1. CdSb-type zinc monoarsenide, -2.4% axial strain in the [010] direction: r2SCAN meta-GGA mean atomic volume 19.2 Å³ per atom [expt.: unstrained ZnAs (Pbca): volume = 19.49 Å³/atom (300 K, diffraction)]
2. tetragonal Pd2ZnAl (P4/mmm, #123): DFT (PBEsol) (ρλ)_avg over directions 8.310 10⁻¹⁶ Ω m², in-plane ρλ product 8.292 10⁻¹⁶ Ω m², ρλ figure of merit for c-axis transport 8.347 10⁻¹⁶ Ω m², Poisson's ratio (Voigt–Reuss–Hill average) 0.397
3. Sr2CdO2Br2 (C2/m): r2SCAN meta-GGA formation enthalpy -2.35 eV/atom
4. tetragonal NaCl2F (P4/mmm, #123): LAK mean atomic volume 19.9 Å³ per atom
5. monoclinic GaAl3P3As (Pm, #6): HSE06 hybrid DFT highest Γ-point phonon frequency of the simulation cell 437.7 cm^-1
6. rhombohedral In2Al3Sb5 (R3m, #160): GW (G0W0 from r²SCAN) calculated minimum direct band gap 1.415 eV
7. Cu2CdPbSe2Te2 (Fmm2), at 2 GPa: DFT (PBEsol) density of electronic states g(E) within roughly 0.2 eV on either side of the Fermi level 0.260 states/eV per atom
8. monoclinic Ba2Cu3AgO4 (C2/m, #12): HSE06 hybrid DFT highest Γ-point phonon frequency of the simulation cell 612.2 cm^-1, enthalpy of mixing ΔH_mix from the I41/amd end members BaCu2O2 and BaAg2O2 -3.189 meV/atom
9. tetragonal LaAu5Zn (I-4m2, #119): PET-OMat-S (machine-learned potential) mean atomic volume 20.0 Å³ per atom
10. MoSi2-type Au2Al (I4/mmm, #139), under biaxial strain of -1% in the (001) plane: r2SCAN meta-GGA density of electronic states g(E) within roughly 0.2 eV on either side of the Fermi level 0.218 states/eV per atom, avg. Fermi velocity vF 12.38 10⁵ m/s, strain energy 1.635 meV/atom, direction-averaged in-plane stress σip (positive for tension) -1.549 GPa
11. rhombohedral CaInSCl (R3m, #160): r²SCAN+rVV10 average electron effective mass 0.93 m_0
12. tetragonal Ir5LiAl4 (P4/mmm, #123): PET-MAD-S 1.6 (machine-learned potential) elastic stiffness constant C44 115.7 GPa, Poisson's ratio (Voigt–Reuss–Hill average) 0.248, longitudinal wave velocity of the polycrystalline aggregate 5.131 km s⁻¹, vt (polycrystal) 2.971 km s⁻¹, θD^el 415.6 K
13. Sc2GaAl2N5 (R3m), on the lattice of Sc2InAl2N5: EV93 calculated band gap Eg 0.95 eV
14. cubic LuPdCuSn (F-43m, #216), lattice fixed to that of ScPdCuSn: PET-MAD-S 1.6 (machine-learned potential) (remark: without LO-TO splitting) ω_max(Γ) 159 cm^-1
15. MnRhF6 (R-3): PBEsol+DMFT (remark: not the ground state) largest screened d-shell local moment in the paramagnetic phase 3.885 μ_B, largest unscreened (instantaneous) d-shell local moment 3.933 μ_B
16. orthorhombic Ga2B3As3Sb2 (Imm2, #44): r²SCAN+D4 formation enthalpy 0.06 eV/atom